How well do first-principles methods describe CsInP2O7 (P21/c)?

Volume: calculated: r2SCAN 15.38 Å³/atom | measured: 15.17 Å³/atom (293 K, diffraction)